zinc-blende AlSb, (110) surface plane, thickness t = 4.4 Å by DFT (r2SCAN) => ionization energy 5.39 eV; vs observed: ionisation energy 5.15 eV (single crystal, (110) face, photoelectric threshold)
PtPdGeSi (Pmn21), (100) surface, 5.4 Å film by DFT (PBE) => average DOS within approximately ±0.2 eV of the Fermi level 0.450 states/eV per atom
AuBr (P42/ncm), two-dimensional crystal, 3 layers thick by DFT (LDA) => calculated band-gap energy 1.51 eV
D022 VPt3 (I4/mmm), (100) surface, 7.7 Å film by DFT (PBEsol) => mean nearest-neighbour distance 2.610 Å, vertical distance between the film's topmost and bottommost nuclei 5.784 Å, shortest nearest-neighbor distance 2.580 Å
Pt3Cd (Pm-3m), (111) surface, 4.6 Å film by vdW-DF-C09 (remark: doubtful: it includes the strain energy of another functional's geometry) => surface formation energy 1.98 J m⁻²
SnWS2TeSe (P3m1), neutral Se vacancy, 24 atoms/cell by DFT (r2SCAN) => average DOS within approximately ±0.4 eV of the Fermi level 0.248 states/eV per atom
Ga2AsBi (P3m1) by PBEsol+D3(BJ) (remark: doubtful: it includes the strain energy of another functional's geometry) => enthalpy of formation 0.04 eV per atom
H2CdO2, sheet by hybrid DFT (HSE06) => electron affinity (EA) 1.63 eV
K2O (P-3) by SevenNet-0 (machine-learned potential) => average volume per atom 22.5 Å³ per atom; vs observed: K2O (Fm-3m): volume 22.22 Å³/atom (diffraction)
SnO2 (I-42d), (110) surface, 10.3 Å film by DFT (r2SCAN) (remark: doubtful: it includes the strain energy of another functional's geometry) => surface formation energy 0.39 J m⁻²
LaYTa2O8 (C2), Zr substituting for Y, 1 in 4 by DFT (PBE) => net magnetic moment of the simulation cell (spin only) 1 μB, largest single-site spin moment (m_max) 0.296 μB
MnS (R-3m), As substitutional on S, 1 in every 14 substituted by DFT (PBEsol) => unit-cell parameter a 3.576 Å, unit-cell edge length c 8.639 Å, doped-site bond distance d_avg, averaged over the 6 nearest neighbours 2.535 Å, per-atom volume change ΔV/V0 -0.136 %
Re3MoO12 (P4/mmm), neutral O vacancy (site 5 of 5), 32-atom host supercell, chemical potentials taken from the elemental phases by DFT (PBE) (remark: doubtful) => E_form 3.35 eV
MoSeTe, sheet by DFT (PBEsol) => enthalpy of formation -0.47 eV per atom
Mg2GeSiN4 (P21), C substitutional on N (site 4 of 4), 1 in every 16 substituted by DFT (PBEsol) => unit-cell parameter a 5.386 Å, b-axis lattice constant 5.110 Å, unit-cell edge length c 6.577 Å, doped-site bond distance d_avg, averaged over the 4 nearest neighbours 2.025 Å, per-atom volume change ΔV/V0 1.067 %
Zn3SSe2 (P3m1), Br substitutional on Se (site 1 of 2), 1 in every 8 substituted by MACE-MPA-0 (machine-learned potential) => substitutional energy 0.35 eV